DFT results

crystal; symmetry; case; method; remark; result; measured
ThCr2Si2-type Cu₂BaS₂; -; [110] axis strained by +1.5%, remaining dimensions unchanged; vdW-DF-cx; -; lowest zone-center optical phonon frequency (negative if imaginary) 77.57 cm⁻¹; -
cinnabar-type HgSe; P3221; on the lattice of HgS; GW (G0W0 from PBE); -; theoretical VBM–CBM gap 1.06 eV; unstrained HgSe (F-43m): band gap 0.0 eV (zero-gap material)
Ca3PbSe4; Imma; -; TM; doubtful: it includes the strain energy of another functional's geometry; ΔE vs. P4/mmm order -0.075 meV per atom; -
PdIr₄Hf₅; #123; -; DFT (PBEsol); -; DOS within ~0.2 eV of E_F 0.755 states/eV per atom; -
Re₂Ta₂S₅Te₃; #156; -; r²SCAN+D3(BJ); -; "volumetric mass density 8.550 g cm⁻³; mean NN distance 2.531 Å; lattice constant a 3.363 Å; cell parameter along the c axis 25.33 Å; average distance from the Ta site to its 6 nearest neighbors 2.476 Å"; -
CoAuS₂; #166; -; PBEsol+DMFT; -; "largest lasting magnetic moment of any d shell in the paramagnetic regime 0.032 μB; max. d-shell μ_inst 1.259 μB"; -
Fe₃Sn; #221; -; SevenNet-0 (machine-learned potential); -; "Hill shear modulus 61.89 GPa; E_Hill 163.9 GPa; elastic tensor component C11 209.6 GPa; elastic tensor component C12 128.0 GPa; elastic tensor component C44 81.82 GPa; ν_VRH 0.324"; -
GaNb₄S₈; #216; external pressure of 2 GPa; LAK; -; DOS within ~0.4 eV of E_F 0.492 states/eV per atom; -
Rh₂Cu₂WTa; #44; -; DFT (r2SCAN); -; heat of formation 0.04 eV per atom; -
TaS2; R-3m; -; SCAN; -; DOS within ~0.2 eV of E_F 0.505 states/eV per atom; -
C₆H₁₁F₆N₂P; #14; external pressure of 2 GPa; rVV10; -; lowest zone-center optical phonon frequency (negative if imaginary) 37.92 cm⁻¹; -
NbMg₂N₃; #64; -; DFT (PBEsol); -; average volume per atom 12.4 Å³ per atom; -
Ga₃AgFe₂; #123; in the Fe₂AgAl₃ lattice; DFT (PBEsol); -; "mean NN distance 2.507 Å; average distance from the Ga site to its first coordination shell 2.561 Å"; -
GaSCl; #38; ε_biax = -0.75% in the (001) plane; HSE06+D3; -; electron effective mass 0.33 m₀; -
Mg₂SeS; #26; -; GW (G0W0 from PBEsol); -; "optical absorption threshold at 10 per micron 5.590 eV; power reflection coefficient at 589 nm 11.70 %; optical constant n at 589 nm 2.040; extinction coefficient at 589 nm 0.000; optical constant n at 193 nm 3.115; extinction coefficient at 193 nm 1.056"; -
SnTiS₂Se₂; #8; -; PBEsol+DMFT; -; "largest lasting magnetic moment of any d shell in the paramagnetic regime 0.036 μB; max. d-shell μ_inst 1.437 μB; quasiparticle mass enhancement 1.023"; -
wurtzite gallium arsenide; #186; strained +5.4% in shear between [0001] and [11̄00]; hybrid DFT (HSE06); -; "optical absorption threshold at 10 per micron 2.768 eV; power reflection coefficient at 589 nm 30.39 %; optical constant n at 589 nm 3.450; extinction coefficient at 589 nm 0.150; optical constant n at 193 nm 1.911; extinction coefficient at 193 nm 2.896"; unstrained GaAs (zincblende, F-43m): refractive index 3.3 (300 K)
inverse perovskite InTi₃N; -; ε_biax = -1% in the (001) plane; SOGGA; -; "E(ε) − E(0) 0.307 meV per atom; half-trace of the in-plane stress tensor (compression negative) -1.125 GPa"; -
Nb₃Al (triniobium aluminide); #123; -; DFT (LDA); doubtful: it includes the strain energy of another functional's geometry; heat of formation -0.14 eV per atom; Nb3Al (Pm-3n): formation enthalpy -77 kJ/mol (powder, 298 K, Knudsen effusion vapour pressure)
Li₅PTe; #123; -; DFT (r2SCAN); -; theoretical lowest direct bandgap 2.133 eV; -
CO₂ (carbon dioxide); #60; external pressure of 1.5 GPa; r²SCAN+rVV10; -; theoretical lowest direct bandgap 7.247 eV; -
ZnSnMgSe₃; #156; -; rMS-RPBEl; -; average volume per atom 22.5 Å³ per atom; -
Zn₃HgSTe₃; #160; ε_biax = +1.5% in the (0001) plane; PET-MAD-S 1.6 (machine-learned potential); -; "E(ε) − E(0) 3.361 meV per atom; half-trace of the in-plane stress tensor (compression negative) 1.256 GPa"; -
PtMo₂NbSe₈; #10; -; DFT (LDA); -; DOS within ~0.4 eV of E_F 0.652 states/eV per atom; -
24R-SiC; R3m; -; DFT (PBEsol); -; electron effective mass 0.45 m₀; SiC (α, P63mc): electron mass 0.6 m_e (averaged effective mass)
AlRuO₃; #148; -; DFT (r2SCAN); -; "DOS within ~0.2 eV of E_F 0.306 states/eV per atom; degree of spin polarisation around E_F -100 %; maximum spin magnetic moment on a single atom 0.879 μB"; -
CdPb₃Se₄; #139; I4/mmm ordering; GFN1-xTB (tight binding); -; ΔE vs. P4/mmm order -14.73 meV per atom; -
PuRhAl; P-62m; -; HISS; not the ground state; "DOS within ~0.2 eV of E_F 0.603 states/eV per atom; degree of spin polarisation around E_F 5.78 %; maximum spin magnetic moment on a single atom 4.807 μB"; -
cubic GeTe; Fm-3m; -; hybrid DFT (HSE06); -; theoretical lowest direct bandgap 0.480 eV; -
Ga₂Zn₂YCa; #164; -; DFT (PBEsol); -; heat of formation -0.53 eV per atom; -
monoclinic hafnia; #14; ε_biax = -2.25% in the (001) plane; DFT (PBEsol); doubtful; "directionally averaged hole effective mass (harmonic mean) 3.461 m₀; E(ε) − E(0) 16.51 meV per atom"; -
C₆H₁₄N₄O₄Te₂; #2; -; rVV10; doubtful; electron effective mass 3.08 m₀; -